First-principles data

| Crystal | Symmetry | Case | experiment | Method | Remark | Result |
|---|---|---|---|---|---|---|
| NiGe | P213 | +2% uniaxial strain along [111], other dimensions held | - | GGA-PBEsol | doubtful: the average over energy may be far from the value at the Fermi level itself, and can even change the other way | mean density of states in a window of roughly ±0.2 eV centred on E_F 0.425 states/eV per atom |
| Ti4AlC2Se | P-6m2 | - | - | GGA-PBEsol | - | mean density of states in a window of roughly ±0.2 eV centred on E_F 0.259 states/eV per atom |
| RuNi3Si2 | P-6m2 | - | - | GGA-PBEsol | - | theoretical electronic band gap 0.00 eV |
| bcc indium | - | - | - | MACE-MPA-0 (machine-learned potential) | - | C11 32.31 GPa; C12 33.87 GPa; C44 6.02 GPa |
| HfTiAl | P63/mmc | - | - | TPSS | - | average volume per atom 18.0 A^3/atom |
| IrPt2Si4 | C2/m | - | - | PET-OMAD-S (machine-learned potential) | - | heat of formation -0.62 eV per atom |
| FeCo4Sn5 | P4/mmm | on the lattice of FeCo4Ga5 | - | GGA-PBEsol | - | power reflection coefficient at 589 nm 43.67 %; index of refraction n for 589 nm light 2.673; extinction coefficient at 589 nm 2.343; index of refraction n for 193 nm light 3.446; extinction coefficient at 193 nm 1.870 |
| C4H7I2NS2 | Cc | under 10 GPa pressure | C4H7I2NS2 (Cc) at ambient pressure: volume 15.58 Å³/atom (293 K, diffraction) | HSE06+D3(BJ) | - | average volume per atom 10.6 A^3/atom |
| ZnAl2O4 spinel | Fd-3m | +3% shear strain between [001] and [110] | - | GW (G0W0 from r2SCAN) | - | theoretical minimum vertical band gap 6.747 eV |
| monoclinic carbon tetrabromide | - | under 2 GPa pressure | - | r2SCAN+D3(BJ) | - | electron band mass 1.96 m₀ |
| HfPtNi4 | F-43m | - | - | BLYP | - | mean density of states in a window of roughly ±0.2 eV centred on E_F 0.982 states/eV per atom |
| GdGaO3 | Pm-3m | on the lattice of LaGaO3 | - | GGA-PBEsol | - | max. atomic spin moment m_s 6.778 Bohr magnetons; median energy of optical transitions 6.856 eV |